DFT results

TiYO3 (P3m1), at 5 GPa by DFT (LDA) → net magnetization 0.18 μB per atom; vs lab value: TiYO3 (Pnma): net moment = 0.168 μB/atom (in a field of 7 T along the easy axis, at 5 K, by SQUID magnetometry, on a single crystal)
ReTe4V (P-6m2), pressure: 3 GPa by DFT-PBE → net magnetization 0.19 μB per atom
CaMnSi (P4/nmm), +0.75% uniaxial strain along [001] by DFT (LDA) → net magnetization 0.62 μB per atom
Li3Fe3NbO8 (R-3m), -0.75% uniaxial strain along [0001] by DFT-PBE → net magnetization 0.93 μB per atom
Co2Mo (Fd-3m), with the lattice vectors of NbCo2 by DFT-PBEsol → net magnetization 0.60 μB per atom
Au9Cd13Eu4 (P-6m2) by PBE+U → net magnetization 1.10 μB per atom
FeNaO2 (R-3m), (10-11)-layered antiferromagnetic order by rev-vdW-DF2 → net magnetization 0.00 μB per atom
CuVOTe (P4/nmm) by MS2 → net magnetization 0.51 μB per atom
Hf2KO6Ti (Amm2) by DFT-PBEsol → net magnetization 0.10 μB per atom
HfMnO6Sr2 (P4/mmm) by WC (remark: not the ground state) → net magnetization 0.30 μB per atom
HfZrFe2Si2 (P-62m), on the lattice of HfZrRe2Si2 by DFT-PBE → net magnetization 0.31 μB per atom
Co2Fe4Mn (Fmm2) by DFT-PBEsol → net magnetization 2.00 μB per atom
Ga2Ti (P6/mmm) by DFT-PBEsol → net magnetization 0.13 μB per atom
Ta2VO6 (P42/mnm), spins ferromagnetic by PBE+U → net magnetization 0.33 μB per atom
F4Li2O4V3 (Pm) by PBE+U → net magnetization 0.39 μB per atom
B2Fe4MnP (I4/mcm), biaxial ε∥ = -3%, (100) plane by DFT-PBEsol → net magnetization 0.94 μB per atom; vs lab value: unstrained B2Fe4MnP (alloy, tetragonal Cr5B3 type, I4/mcm): saturation moment per atom = 0.9387 μB (5 K, SQUID magnetometry)